{"formula": "V2Ru", "sg": "P-3m1, trigonal", "case": "(10-10) facet, 10.7 Å thick layer", "xc": "HSE12s", "calculated bandgap [eV]": 0.00}
{"formula": "Ta5W4Pt", "sg": "P4/mmm, tetragonal", "case": "(110) facet, 9.1 Å thick layer", "xc": "HSE12", "calculated bandgap [eV]": 0.00}
{"formula": "CoNiGe", "sg": "Pmc2_1, orthorhombic", "case": "(110) facet, 10.0 Å thick layer", "xc": "HISS", "calculated bandgap [eV]": 0.00}
{"formula": "Na3Li2SbO5", "sg": "Cm, monoclinic", "xc": "HSE06", "calculated bandgap [eV]": 3.89}
{"formula": "Ga3Al2P4Sb", "sg": "Imm2", "xc": "HSE06", "calculated bandgap [eV]": 1.46}
{"formula": "Ni2AgCu5", "sg": "Pmm2, orthorhombic", "case": "(110) facet, 10.4 Å thick layer", "xc": "HSE06", "calculated bandgap [eV]": 0.00}
{"formula": "Y2Fe2CSn2", "sg": "C2/m, monoclinic", "case": "(010) facet, 6.1 Å thick layer", "xc": "HSE06", "calculated bandgap [eV]": 0.00}
{"formula": "orthorhombic SrCuO2", "xc": "HISS", "calculated bandgap [eV]": 0.00, "expt.": "optical gap 1.42 eV (roughly, for light polarised along the Cu–O chains, at 300 K, by optical absorption and photoreflectance, on a single crystal)"}
{"formula": "BaZnGa", "sg": "Pnma, orthorhombic", "case": "(010) facet, 7.3 Å thick layer", "xc": "r²SCAN", "calculated bandgap [eV]": 0.00}
{"formula": "VW2GeSi5", "sg": "Fmm2, orthorhombic", "case": "(100) facet, 4.5 Å thick layer", "xc": "HISS", "calculated bandgap [eV]": 0.00}
{"formula": "Cs2CdSnTe4", "sg": "I-42m, tetragonal", "xc": "LC-ωPBE", "calculated bandgap [eV]": 6.16}
{"formula": "Pd2InSb", "sg": "P21/c", "xc": "r²SCAN+SOC", "calculated bandgap [eV]": 0.00}
{"formula": "InAl3AsSb3", "sg": "Cm, monoclinic", "case": "(010) facet, 8.7 Å thick layer", "xc": "optPBE-vdW", "calculated bandgap [eV]": 0.96}
{"formula": "UO3", "sg": "P212121", "case": "(100) surface, 5.2 Å film", "xc": "HISS", "calculated bandgap [eV]": 5.04, "expt.": "bulk UO3 (phase not stated): band gap 2.3 eV"}
{"formula": "TiCl2 (titanium dichloride)", "sg": "C2/m, monoclinic", "case": "nanosheet, 2 layers thick", "xc": "HSE06+D3", "calculated bandgap [eV]": 0.96}
{"formula": "Sr2HfSnO6", "sg": "I4/m", "case": "(100) surface, 5.7 Å film", "xc": "PBE0@PBE", "calculated bandgap [eV]": 5.26}
{"formula": "YZnGa3", "sg": "I4mm, tetragonal", "xc": "HSE06", "calculated bandgap [eV]": 0.00}
{"formula": "Ni8P", "sg": "I4/mmm, tetragonal", "xc": "PBEsol+DMFT", "calculated bandgap [eV]": 0.00}
{"formula": "Ti3Ru", "sg": "P4/mmm, tetragonal", "case": "(110) facet, 8.6 Å thick layer", "xc": "HSE06", "calculated bandgap [eV]": 0.00}
{"formula": "BaMgZnGa2", "sg": "I-4m2, tetragonal", "case": "(100) facet, 6.8 Å thick layer", "xc": "LDA", "calculated bandgap [eV]": 0.00}
{"formula": "Ir2Ni5Ga", "sg": "Fmmm, orthorhombic", "case": "(110) facet, 10.4 Å thick layer", "xc": "HSE12s", "calculated bandgap [eV]": 0.00}
{"formula": "Ca2In2S5", "sg": "P-3m1", "case": "sheet, 2 layers", "xc": "HSE06+D3", "calculated bandgap [eV]": 1.77}
{"formula": "Nb5Te", "sg": "Cmmm, orthorhombic", "case": "(010) facet, 20.6 Å thick layer", "xc": "HSE06", "calculated bandgap [eV]": 0.00}
{"formula": "NiCu4", "sg": "I4/mmm, tetragonal", "case": "(101) facet, 7.4 Å thick layer", "xc": "HSE06", "calculated bandgap [eV]": 0.00, "expt.": "bulk Cu0.8Ni0.2 (alloy): band gap 0 eV (metallic, no gap)"}
{"formula": "CoAu5", "case": "(101) film, about 11 Å thick ({331} on the underlying cubic axes), with Zn for the outermost Au", "xc": "PBEsol", "calculated bandgap [eV]": 0.00}
{"formula": "Ir8Cu2Al5Ga", "sg": "Amm2", "xc": "HSE06", "calculated bandgap [eV]": 0.00}
{"formula": "PbGeI4", "sg": "C2/m, monoclinic", "case": "nanosheet, 3 layers thick", "xc": "HSE06", "calculated bandgap [eV]": 2.83}
{"formula": "Sc2HfZn6", "sg": "P6/mmm, hexagonal", "case": "(10-10) facet, 19.3 Å thick layer", "xc": "optB88-vdW", "calculated bandgap [eV]": 0.00}
{"formula": "MgBe2N2", "sg": "P-3m1, trigonal", "case": "(10-11) facet, 11.4 Å thick layer", "xc": "r²SCAN+D3(BJ)-ATM", "calculated bandgap [eV]": 3.19}
{"formula": "Sr3AsP", "sg": "P3m1, trigonal", "xc": "vdW-DF2", "calculated bandgap [eV]": 0.99}
{"formula": "NiTeS", "sg": "P3m1, trigonal", "case": "nanosheet, 1L", "xc": "HSE06+D3(BJ)", "calculated bandgap [eV]": 0.00}
{"formula": "In2SnTeO8", "sg": "Cmmm, orthorhombic", "case": "(010) facet, 10.5 Å thick layer", "xc": "HSE06", "calculated bandgap [eV]": 2.77}